First-principles data

We ran OFR2 on Bi substituting for Si (next to 4 Si and 4 Zr) in ZrSi2 (C2/c) (1 in 20) (remark: doubtful: it includes the strain energy of another functional's geometry) and found that its substitution energy E_sub is 1.65 eV.
When Li replacing Ag (LiAg) in 3R-silver indium oxide (site fraction 1/7) is calculated with DFT-PBEsol, the substitution energy E_sub is -2.38 eV.
When Fe4VS4 (I4/m, No. 87) is calculated with DFT-r2SCAN (remark: doubtful: it includes the strain energy of another functional's geometry), the ΔHf is -0.33 eV/atom.
When a neutral interstitial H atom (H(i)) in SnTiBa2O6 (Fm-3m, No. 225) (periodic cell with 40 atoms) is calculated with vdW-DF-C09 (remark: doubtful: the moment doesn't fit the electron count, so bands are partly filled on this k-mesh), the net spin magnetization integrated over the cell is 0.840 μ_B and the maximum local spin moment is 0.448 μ_B.
We ran DFT-r2SCAN on Th2NSbO (I-4m2, No. 119) and found that its harmonic average of the effective mass of holes over crystal directions is 0.313 m_e.
When Al2BiLaO6 (R3, No. 146) is calculated with DFT-HSE06, the calculated widest DOS gap near the Fermi level EF is 4.695 eV and the calculated HOMO-LUMO energy gap ΔEHL is 4.695 eV.
We ran r2SCAN+rVV10 on Co6Ir5NiW4 (P1, No. 1) (near configuration) (remark: doubtful: it includes the strain energy of another functional's geometry) and found that its pair binding energy (negative = bound) is 0.156 eV.
When the neutral Ga self-interstitial (Ga(i)) in Ga10NiCe2 (I4/mmm, No. 139) (supercell size: 26 atoms, reference: pure elements) is calculated with PET-OMat-S (machine-learned potential), the formation energy is 1.89 eV.
When the (110) surface of ZnCu5Mg4 (P4/mmm, No. 123) (8.7 Å thick film) is calculated with DFT-PBEsol, the WF is 3.90 eV.
We ran vdW-DF-cx on the neutral S self-interstitial (S(i)) in Nb2NiS6 (C2/m, No. 12) (periodic cell with 27 atoms) and found that its mean density of states in a window of roughly ±0.4 eV centred on EF is 0.232 states/eV per atom.
We ran r2SCAN-L on Bi3Sb3Se4S2Te3 (P1, No. 1) (remark: doubtful: it includes the strain energy of another functional's geometry) and found that its ΔHf is -0.25 eV/atom.
When a neutral vacant Mo site (VMo) (next to 2 Mo and 6 W) in Mo3W5 (Pmm2, No. 25) (W-rich limit, 32-atom supercell) is calculated with DFT-PBEsol, the formation energy is 3.49 eV.
When Eu2Se3S (Imm2) is calculated with DFT-r2SCAN, the mean density of states in a window of roughly ±0.4 eV centred on EF is 1.203 states/eV per atom, the near-EF spin polarization is 84.63 % and the maximum local spin moment is 6.212 μ_B.
When a neutral vacant La site (VLa) (next to 2 Ge, 1 P and 3 Te) in La6GeP2Te3 (P-1, No. 2) (periodic cell with 36 atoms) is calculated with DFT-PBEsol (remark: doubtful: the average over energy may be far from the value at the Fermi level itself, and can even change the other way), the mean density of states in a window of roughly ±0.4 eV centred on EF is 0.386 states/eV per atom.
When the (100) surface of ZrSnO4 (I-4m2) (7.9 Å film) is calculated with HISS+SOC, the E_vac − E_VBM is 8.58 eV.
We ran DFT-HSE06 on the (100) surface of CuNi2 (C2/c, No. 15) (9.5 Å thick film) (remark: doubtful: it includes the strain energy of another functional's geometry) and found that its γ_surf is 1.57 J/m².
We ran DFT-HSE06 on a neutral vacant Sn site (VSn) in SnTl2MgTe4 (I-42m, No. 121) (supercell size: 32 atoms, reference: pure elements) and found that its formation energy is 2.42 eV.
When the (11-20) surface of K4CdBi2 (R-3m) (9.1 Å film) is calculated with DFT-HSE06, the electron affinity (EA) is 2.75 eV.
We ran N12 on a neutral vacant Bi site (VBi) (site 2 of 2) in Bi5Ba8Se (I-4, No. 82) (supercell size: 28 atoms, reference: pure elements) (remark: doubtful: it includes the strain energy of another functional's geometry) and found that its formation energy is 1.30 eV.
We ran DFT-PBEsol on the (11-20) surface of PtSrSb (P-6m2, No. 187) (6.8 Å thick film) and found that its mean density of states in a window of roughly ±0.2 eV centred on EF is 0.772 states/eV per atom.
We ran r2SCAN+D3(BJ) on a 2D form of AcSbOSe2 (P4/nmm, No. 129) (2 monolayers) and found that its average nearest-neighbor distance is 2.579 angstrom, its thickness excluding van der Waals radii is 25.96 angstrom and its mean spacing of neighbouring layers is 14.52 angstrom.
When RuLaBa2O6 (R-3, No. 148) is calculated with DFT-PBEsol, the maximum local spin moment is 1.948 μ_B. As measured, RuLaBa2O6 (P-1) has an ordered moment of 1.96 μB (powder, for Ru, neutron diffraction).
When the (110) surface of AlIr2Ta2Sb (I-42d, No. 122) (6.4 Å thick film) is calculated with DFT-PBEsol, the γ_surf is 2.37 J/m².
We ran optB88-vdW on a neutral vacant Se site (VSe) in PtTaSe2Te2 (P-3m1, No. 164) (supercell size: 24 atoms, reference: pure elements) (remark: doubtful: it includes the strain energy of another functional's geometry) and found that its formation energy is 1.75 eV.
When Ge replacing O (GeO) (next to 1 Mg and 2 Mo) in wolframite-type magnesium molybdate (site fraction 1/16) is calculated with DFT-PBEsol, the net spin magnetization integrated over the cell is 0.000 μ_B.
When VAgK2Cl6 (P-3m1, No. 164) is calculated with SevenNet-0 (machine-learned potential), the VRH shear modulus G is 5.30 GPa, the E_VRH is 14.26 GPa, the C11 is 26.03 GPa, the C12 is 10.93 GPa, the C13 is 8.57 GPa and the C33 is 29.73 GPa.
When Cu substituting for Ni in GdNiSb (F-43m) (1 in 8) is calculated with MACE-MPA-0 (machine-learned potential), the substitution energy E_sub is 0.61 eV.
We ran optB86b-vdW on V2TaZrGe2 (P4mm, No. 99) and found that its mean density of states in a window of roughly ±0.4 eV centred on EF is 0.509 states/eV per atom.
We ran DFT-r2SCAN on Ge replacing Si (GeSi) (site 7 of 10) in Sn2Si5 (P1, No. 1) (site fraction 1/20) and found that its mean density of states in a window of roughly ±0.4 eV centred on EF is 0.080 states/eV per atom.
When the (010) surface of IrNb8 (Fmmm, No. 69) (9.7 Å thick film) is calculated with DFT-r2SCAN, the mean density of states in a window of roughly ±0.2 eV centred on EF is 0.928 states/eV per atom.
We ran DFT-r2SCAN on the (100) surface of ZnCd4Te5 (I-4, No. 82) (5.1 Å thick film) and found that its electron affinity (EA) is 3.65 eV.
When BiCaO3 (R-3, No. 148) is calculated with MACE-MPA-0 (machine-learned potential), the C44 is 49.95 GPa, the ν (Hill average) is 0.303, the aggregate compressional wave velocity VP is 5.151 km/s, the S-wave velocity of the polycrystalline material is 2.737 km/s and the Debye temperature from elastic wave velocities is 366.0 K.